Calculated properties

ZrHfN2Se in C2/m, monoclinic was studied in PET-OMat-S (machine-learned potential), where its bulk modulus K equals 148 GPa.
Within DFT-LDA, BS in Fmm2, orthorhombic is found to have a minimum optical phonon frequency ω_min at the Γ point (imaginary modes negative) of 193.7 1/cm.
Sc2S3 in C2/m, monoclinic was studied in HSE06 hybrid DFT, where its calculated smallest direct gap equals 2.289 eV. Measurements on Sc2S3 (Fddd) find a band gap of 2.78 eV.
Within BEEF-vdW, ordered Mg0.75Cd0.25B2 in P6/mmm, hexagonal is found to have a second-order elastic constant C33 of 266.9 GPa, a second-order elastic constant C44 of 49.92 GPa, a highest Gamma-point phonon wavenumber of the calculated cell of 748.0 1/cm, a MgB2–CdB2 mixing energy (P6/mmm endmembers as reference) of 16.72 meV per atom, a Voigt-Reuss-Hill Poisson ratio ν_VRH of 0.227 and a vL (polycrystal) of 8.676 km s⁻¹.
TiNH in F-43m, cubic (under +1.5% shear between [001] and [110]) was studied in HSE06 hybrid DFT, where its minimum optical phonon frequency ω_min at the Γ point (imaginary modes negative) equals 154.8 1/cm.
Within AM05, SrCaSb4 in P-1 (-1% biaxial strain in the (001) plane) is found to have an electronic DOS in a window of about ±0.4 eV centered on the Fermi energy of 0.315 states/eV per atom.
Within DFT (PBEsol), AuVHf2 in P4/mmm, tetragonal is found to have a minimum optical phonon frequency ω_min at the Γ point (imaginary modes negative) of 97.31 1/cm.
TaGdO4 in P2/c, monoclinic (under +3% shear between [010] and [100]) was studied in HSE06 hybrid DFT, where its minimum optical phonon frequency ω_min at the Γ point (imaginary modes negative) equals 104.0 1/cm.
Within DFT (PBEsol), VSe in P63/mmc, hexagonal (remark: not the ground state) is found to have an electronic DOS in a window of about ±0.2 eV centered on the Fermi energy of 0.964 states/eV per atom, a ⟨vF⟩ of 2.248 10⁵ m/s, a spin polarisation of the electronic states near the Fermi level of 43.17 % and a largest atomic spin magnetic moment of 1.816 Bohr magnetons.
Within DFT (PBEsol), NaGeSb in R3m, rhombohedral is found to have a second-order elastic constant C44 of 11.31 GPa, a Voigt-Reuss-Hill Poisson ratio ν_VRH of 0.263, a vL (polycrystal) of 3.459 km s⁻¹, an aggregate shear-wave velocity VS of 1.960 km s⁻¹ and a θD from the mean sound velocity of 215.0 K.
zinc blende BP in F-43m, cubic (+2% strain along the [110] axis, no transverse cell relaxation) was studied in LDA (VWN), where its calculated smallest direct gap equals 3.148 eV. Experiment gives BP (F-43m) a smallest direct gap of 4.25 eV (film, photo- and electroreflectance).
RbFrSe3S in Cm, monoclinic was studied in HSE12s (remark: doubtful: it includes the strain energy of another functional's geometry), where its FrRbSe4–FrRbS4 mixing energy (C2/m endmembers as reference) equals 12.25 meV per atom.
Within PET-OMat-S+D3(BJ) (machine-learned potential), GeF4 in I-43m (remark: without LO-TO splitting) is found to have a highest Γ-point phonon frequency of 708 1/cm.
Mo6Ta in R-3m, rhombohedral (-2% equibiaxial strain in (0001)) was studied in EAM (force field), where its minimum optical phonon frequency ω_min at the Γ point (imaginary modes negative) equals 145.4 1/cm.
Within PET-MAD-S 1.6 (machine-learned potential), Al2MgSe4 in I-4, tetragonal (remark: without LO-TO splitting) is found to have a highest Γ-point phonon frequency of 378 1/cm.
TiGe in P213, cubic was studied in HSE12, where its electronic DOS in a window of about ±0.2 eV centered on the Fermi energy equals 0.573 states/eV per atom.